Computed values

ordered Mg0.5Zn0.5Ga2O4 in F-43m, No. 216; MACE-MPA-0+D3(BJ) (machine-learned potential); mean atomic volume 11 Å³/atom
Sr2OSe in R-3m, No. 166; PBE+D3(BJ); theoretical electronic band gap 1.9 eV
ZnMn3O7 in R-3, +2% biaxial strain in the (0001) plane, other dimensions held; PBEsol (remark: doubtful); CBM effective mass 4.94 m_e
NbWMo2Se8 in Pmm2, +3% biaxial strain in the (010) plane, other dimensions held; LDA (remark: doubtful); N(E) within ~0.4 eV of E_F 0.270 states/eV per atom
TaV2MoO6 in R3, No. 146; LDA; net magnetic moment μ 0.3 μ_B/atom
luzonite AlGa3As4 in P-43m; PBE+D3; CBM effective mass 0.03 m_e
TiSi2O6 in C222, -1% biaxial strain in the (001) plane; PET-OMAD-S (machine-learned potential); total energy per atom referenced to zero strain 1.010 meV per atom; mean biaxial stress (tension positive) -1.025 GPa
FeB in Pnma, No. 62; PBEsol; mean atomic volume 8 Å³/atom; vs measured: volume = 8.23 Å³/atom (300 K, diffraction)